DFT results

vdW-DF2 gives spinel manganese ferrite (No. 227) a lattice parameter a of 8.599 Å. Measurements on it find a = 8.511 Å (spinel).
PBE0 gives KAg2SbS4 (No. 121) a ΔE_f of -0.5 eV atom⁻¹.
DD-r²SCANH with spin-orbit coupling predicts that lanthanum dititanate (La2Ti2O7) (No. 4) (at the r2SCAN geometry) has a theoretical E_g^dir of 5.04 eV. Measurements on it find a band gap of 3.8 eV (monoclinic perovskite).
r²SCAN with independent particles and r²SCAN's gap predicts that chalcopyrite zinc tin phosphide (at the r2SCAN geometry) (remark: at long wavelengths) has a refractive index of 3.29 and a n_max − n_min of 0.0239.
BLYP predicts that zabuyelite (lithium carbonate) has an ε_s of 6. In experiments on it, the static permittivity is 4.9 (monoclinic, at 166 kHz).
optB86b-vdW gives tetragonal europium orthovanadate (No. 141) an atomic volume of 14 Å^3/atom.
HSE06 gives RuIn3 (No. 136) a theoretical E_gap of 0.5 eV.
r2SCAN predicts that defect pyrochlore silver antimonate has an atomic volume of 14 Å^3/atom. As measured, it has a volume of 13.44 Å³/atom (298 K, diffraction).
HSE06 predicts that sodalite-type Ca4Al6WO16 (No. 217) has a theoretical E_gap of 5.5 eV.
r2SCAN predicts that copper(I) azide (CuN3) (No. 88) (using the r2SCAN-rVV10 relaxed structure) (remark: of the electrons alone, at long wavelengths) has a refractive index of 2.60 and a n_max − n_min of 0.988.
HSE06+D3 predicts that stannite copper zinc germanium selenide has a lattice parameter a of 5.515 Å and a lattice constant c of 11.099 Å. As measured, Cu2ZnGeSe4 (I-42m) has a = 5.62, c = 11.06 Å (stannite).
r²SCAN+rVV10 predicts that dichromium nitride (Cr2N) (No. 162) has a ΔE_f of -0.5 eV atom⁻¹. Measurements on Cr2N (P-31m) find a formation enthalpy of -126 kJ/mol (298 K).
r2SCAN gives magnesium aluminate spinel (No. 227) a longitudinal sound speed of 9.79 km/s, a S-wave velocity V_S of 5.47 km/s and a Debye temperature of 844 K. When it is measured, the longitudinal speed of sound is 9.93 km/s (spinel), the transverse speed of sound is 5.49 km/s (spinel, 298 K, zero-pressure intercept of fit to high-pressure data, sideband fluorescence) and the Debye temperature is 862 K (300 K, from elastic constants, derived from measured elastic moduli at T).
r2SCAN predicts that GdAl2 (Fd-3m) has an atomization energy per atom of 4.31 eV atom⁻¹.
B3LYP gives zirconium tin carbide MAX phase a ΔE_f of -0.8 eV atom⁻¹.
LDA gives Ba2YGaTe5 (No. 36) a theoretical E_g^dir of 0.27 eV. As measured, it has a band gap of 1.08 eV (powder, diffuse reflectance).
optB88-vdW gives LaAu2Ge2 (I4/mmm) a lattice parameter a of 4.514 Å and a lattice constant c of 10.521 Å. Experiment gives it a = 4.422, c = 10.45 Å (ThCr2Si2-type tetragonal, 300 K, powder XRD).
rVV10 predicts that chromium arsenide (CrAs) (No. 62) has a ΔE_f of -0.1 eV atom⁻¹.
r2SCAN predicts that antifluorite lithium telluride has an atomization energy per atom of 3.00 eV atom⁻¹. Experiment gives it a cohesive energy of 2.97 eV per atom (heats of formation).
LDA gives pyrochlore lanthanum hafnate (No. 227) (remark: the highest of several) a zone-centre longitudinal optic mode frequency of 652 1/cm.
HSE06+D3 predicts that spinel iron orthogermanate (remark: D3 may have made this false; in its own antiferromagnetic order) has a magnetic moment per atom of 0.0 μB per atom.
HSE06+D3 gives L12 ScPt3 a lattice parameter a of 3.911 Å. Experimentally, it has a = 3.958 Å (ordered Cu3Au type).
r²SCANh predicts that lithium metagermanate (Li2GeO3) (No. 36) has a lattice parameter a of 9.563 Å, a lattice parameter b of 5.435 Å and a lattice constant c of 4.835 Å. When it is measured, a = 9.634, b = 5.481, c = 4.843 Å (diffraction, on the paper's own axes).
r2SCAN predicts that LiMgVO4 (No. 63) has an ε_s of 9. Experiment gives it a static permittivity of 9.1 (microwave dielectric measurement).